Calculated properties

Formula  Space group  Case  Method  Volume [Å³/atom]  experiment
Mg3Sb  Pm-3m  -  rSCAN  22.4  -
AuCoFe2  P4/mmm, No. 123  -  DFT (PBE)  13.3  -
2H-WSe2  P63/mmc  -  DFT-LDA  19.5  volume 20.15 Å³/atom (diffraction)
ScAlN2  R-3m  R-3m order with 38% unlike pairs  DFT (PBEsol)  9.7  -
ReVMo2S8  P-6m2, No. 187  -  PBE+D3(BJ)  17.0  -
HfAlN2F  P-6m2, No. 187  -  PET-MAD-S 1.6 (machine-learned potential)  11.3  -
Hf2Ni3Si4  Cmce  +1% biaxial strain in the (001) plane  MACE-MPA-0 (machine-learned potential)  13.7  -
Zr2TiLi  Pmm2, No. 25  at 6 GPa  PET-OMat-S (machine-learned potential)  18.8  -
SnHfS4  P-4m2, No. 115  at 6 GPa  DFT (PBE)  20.5  -
ordered AgCl0.25I0.75  P3m1, No. 156  -  PBE+D3(BJ)  29.3  -
TiZrSr2O6  Fm-3m, No. 225  -  r2SCAN+rVV10  12.9  -
ScGaN2  P3m1  -  DFT (PBEsol)  12.8  -
rock-salt PbTe  Fm-3m, No. 225  -2% biaxial strain in the (001) plane  GFN1-xTB (tight binding)  28.9  unstrained PbTe (Fm-3m): volume 33.36 Å³/atom (120 K, diffraction)
AlY2ScO6  R3, No. 146  -  DFT (PBEsol)  12.0  -
Sn2CuAg5  Pmm2, No. 25  +1.2% uniaxial strain along [100]  DFT (PBE)  18.7  -
SbTe4  P4/mcc, No. 124  -  DFT (PBEsol)  30.8  -
Ti8CN3  P2/m, No. 10  at 3 GPa  r2SCAN meta-GGA  12.4  -
GeSb2Se4  I-4m2, No. 119  -  MACE-MPA-0 (machine-learned potential)  26.5  -
AgAuPd2  Pmm2, No. 25  -  SevenNet-0 (machine-learned potential)  16.7  -
ordered W0.5Mo0.5  Cmmm, No. 65  -  DFT (PBE)  16.0  -
Lu2CsCAs  P4mm, No. 99  -  DFT (PBEsol)  31.7  -
bcc Fe  -  -1.5% biaxial strain in the (001) plane  SevenNet-l3i5 (machine-learned potential)  11.4  unstrained Fe (Im-3m): volume 11.84 Å³/atom (diffraction)
VTiTa2C4  Pmmm, No. 47  +0.8% biaxial strain in the (010) plane  DFT (PBEsol)  10.4  -
Cu3VTi2  P3m1, No. 156  -  PET-OMat-S (machine-learned potential)  13.8  -